Simulation summary

[r2SCAN] D022 Al3Ta (remark: without LO-TO splitting): highest-frequency Γ mode without LO–TO splitting = 369 1/cm
[PET-MAD-S 1.6 (machine-learned potential)] ZrHfAl4C5 (R3m) (remark: without LO-TO splitting): highest-frequency Γ mode without LO–TO splitting = 844 1/cm
[PET-MAD-S 1.6 (machine-learned potential)] half-Heusler HfNiSn (F-43m) (remark: without LO-TO splitting): highest-frequency Γ mode without LO–TO splitting = 230 1/cm
[PET-OMat-S (machine-learned potential)] Co6PtFe (Cmcm) (remark: without LO-TO splitting): highest-frequency Γ mode without LO–TO splitting = 260 1/cm
[PBEsol] GaIn2P3 (Imm2), +2.25% [010]/[001] shear strain (remark: without LO-TO splitting): highest-frequency Γ mode without LO–TO splitting = 362 1/cm
[PET-MAD-S 1.6 (machine-learned potential)] Sn2GeAl5 (P3m1) (remark: without LO-TO splitting): highest-frequency Γ mode without LO–TO splitting = 348 1/cm
[SevenNet-0 (machine-learned potential)] Co2NiSi6 (P-3m1), -3.6% biaxial strain in the (0001) plane (remark: without LO-TO splitting): highest-frequency Γ mode without LO–TO splitting = 402 1/cm
[PBEsol] Hg2SeTe (R3m), pressure: 3 GPa (remark: without LO-TO splitting): highest-frequency Γ mode without LO–TO splitting = 177 1/cm
[GFN1-xTB (tight binding)] In3P2As (P3m1), -0.75% biaxial strain in the (0001) plane (remark: without LO-TO splitting): highest-frequency Γ mode without LO–TO splitting = 339 1/cm
[MACE-MPA-0+D3(BJ) (machine-learned potential)] TaSbO5 (Pmc21) (remark: doubtful; without LO-TO splitting): highest-frequency Γ mode without LO–TO splitting = 914 1/cm
[Stillinger-Weber (force field)] wurtzite CdS, +2.25% [11-20]/[0001] shear strain (remark: without LO-TO splitting): highest-frequency Γ mode without LO–TO splitting = 385 1/cm [experiment: CdS (F-43m): highest zone-centre phonon = 246 cm⁻¹ (film, 4.1 nm, 100 K, in situ resonant Raman)]
[PBE+D3(BJ)] ZnCl2 (R-3m) (remark: without LO-TO splitting): highest-frequency Γ mode without LO–TO splitting = 253 1/cm
[MACE-MPA-0 (machine-learned potential)] VBiO2Se2 (Cmmm) (remark: without LO-TO splitting): highest-frequency Γ mode without LO–TO splitting = 604 1/cm
[LDA] Zn3S2Te (P3m1) (remark: without LO-TO splitting): highest-frequency Γ mode without LO–TO splitting = 339 1/cm
[PBEsol] LiNb2O5 (Cmmm) (remark: without LO-TO splitting): highest-frequency Γ mode without LO–TO splitting = 730 1/cm
[MACE-MPA-0 (machine-learned potential)] CuW (P4/mmm) (remark: without LO-TO splitting): highest-frequency Γ mode without LO–TO splitting = 205 1/cm
[LDA] Al2NiLi (Fm-3m), pressure: 4 GPa (remark: without LO-TO splitting): highest-frequency Γ mode without LO–TO splitting = 513 1/cm
[r2SCAN+D3(BJ)-ATM] Ti2CaSrO6 (I-42m), ε_biax = -2.4% in the (001) plane (remark: without LO-TO splitting): highest-frequency Γ mode without LO–TO splitting = 864 1/cm
[PBE] AlB2 (P6/mmm) (remark: without LO-TO splitting): highest-frequency Γ mode without LO–TO splitting = 977 1/cm [experiment: highest zone-centre phonon = 980 cm⁻¹ (hexagonal AlB2-type, Raman scattering)]
[PET-OMat-S (machine-learned potential)] K6PAs (P-6m2) (remark: without LO-TO splitting): highest-frequency Γ mode without LO–TO splitting = 147 1/cm
[PET-MAD-S 1.6 (machine-learned potential)] In6SbAs2P3 (P31m), ε_biax = +2% in the (0001) plane (remark: without LO-TO splitting): highest-frequency Γ mode without LO–TO splitting = 294 1/cm
[SevenNet-0 (machine-learned potential)] Mg2GeSiO6 (R3) (remark: without LO-TO splitting): highest-frequency Γ mode without LO–TO splitting = 726 1/cm
[PBE+D3] Na3As-type Li3P, ε_biax = +1% in the (0001) plane (remark: without LO-TO splitting): highest-frequency Γ mode without LO–TO splitting = 507 1/cm
[PET-OMat-S (machine-learned potential)] Ta3NiC4 (Immm) (remark: without LO-TO splitting): highest-frequency Γ mode without LO–TO splitting = 928 1/cm